Computed values

Sc3Al2N5 in I4/mmm, (110) surface, 6.5 Å film by optB88-vdW (remark: doubtful: it includes the strain energy of another functional's geometry) -> surface energy 1.35 J/m²
HfSn2S4Se2 in #8 by PBE+D3(BJ) -> hole mass (harmonic mean over directions) 0.521 m_e
Ge2SSe in #11, 2D sheet, 2 monolayers by DFT-LDA -> computed smallest direct gap 1.266 eV [experiment: bulk Ge2SSe (alloy, Pnma): smallest direct gap 1.38 eV (polarised absorption and photoreflectance)]
WMoO6 in Pmc21, sheet, 1 layer by r²SCAN+rVV10 (remark: doubtful) -> ionization potential 9.13 eV
Hf5CN4 (110) in #87, slab thickness = 10.2 Å by DFT (PBE) -> computed band gap 0.00 eV
SnSi3 in Pmn21, (100) surface, 4.0 Å film, hydrogen-capped by DFT (PBEsol) -> surface energy relative to the bulk and H2 molecules 0.210 J/m²
ZrTi2SnS8 in P2 by HSE06 hybrid DFT (remark: doubtful: the cell's symmetry or starting geometry may have kept it from a lower structure) -> computed smallest direct gap 0.871 eV
Sr4AlIn3Sn4 in #156 by PET-MAD-S 1.6 (machine-learned potential) -> volume 30.9 Å³ per atom
W2CoPtP2 (100) in #31, slab thickness = 5.9 Å by DFT (PBE) -> mean distance to the nearest neighbour 2.317 Å, distance between the film's outermost nuclei 4.603 Å, shortest distance between two atoms 2.215 Å
zinc-blende InN (110), slab thickness = 3.6 Å by DFT (PBE) -> electron affinity 4.31 eV [experiment: InN (P63mc): electron affinity 5.8 eV (approximate)]
Ag3Cu4Al3 in #156 by TPSS -> density of states within about 0.4 eV of the Fermi level 0.244 states/eV per atom
Cu2OSe in #115, H replacing O (H_O), -1.6% biaxial strain in the (001) plane (indexed on the ordered cell), 25% H doping by DFT (PBE) -> density of states within about 0.4 eV of the Fermi level 0.423 states/eV per atom
CoNi6 (100) in #12, slab thickness = 5.0 Å by vdW-DF -> density of states within about 0.2 eV of the Fermi level 1.472 states/eV per atom, spin polarisation near the Fermi level -77.13 %, largest spin moment on one atom 1.666 μB
IrCu2 in #164, neutral Ir vacancy (V_Ir), biaxial ε_∥ = -1.5% in (0001) ({111} in cubic indices), 27 atoms/cell, Cu-rich chemical potentials by DFT (PBE) -> formation energy 1.57 eV
SnPtS2Se2 in #156 by HSE06 hybrid DFT (remark: doubtful: the step to a band edge, which was taken from another method's bands, may not hold here) -> computed widest gap near the Fermi level 1.047 eV, computed gap between filled and empty levels 1.047 eV
PbSi5C6 in P3m1, neutral C vacancy (site 1 of 6), 36-atom cell, from the pure elements by DFT (PBE) -> formation energy -2.18 eV
Lu2GeSiO7 in #8 by MACE-MPA-0 (machine-learned potential) -> formation energy -3.13 eV per atom
WMo3S4Se4 in #156, neutral S vacancy (V_S) (site 2 of 4), simulation box of 36 atoms by r²SCAN+D3(BJ) -> mean outward shift of the defect site's first shell of neighbours 0.008 Å, largest shift of a host atom 0.098 Å
ZrRuN2 (11-20) in #166, slab thickness = 9.9 Å by DFT (PBE) (remark: doubtful: it includes the strain energy of another functional's geometry) -> surface energy 2.70 J/m²
HfPtS4 in #10, 2D sheet, 3 monolayers by optB88-vdW (remark: doubtful: the cells may differ in a second way, such as a distortion that only some of them made, so their differences needn't come from the stated change) -> hole mass (harmonic mean over directions) 0.711 m_e
MgCuSn in F-43m, neutral Mg vacancy, 24-atom cell, from the pure elements by PET-OMat-S (machine-learned potential) -> formation energy 1.53 eV
hcp Ir (10-10) in #194, slab thickness = 14.3 Å by MEAM (force field) -> surface energy 2.86 J/m²
MgPb4SnS6 in #10 by HSE06 hybrid DFT -> computed smallest direct gap 0.539 eV
CdSe, slab model of the (110) surface, thickness ~9 Å, S replacing the outermost Se atoms by r2SCAN meta-GGA -> ionization potential 6.14 eV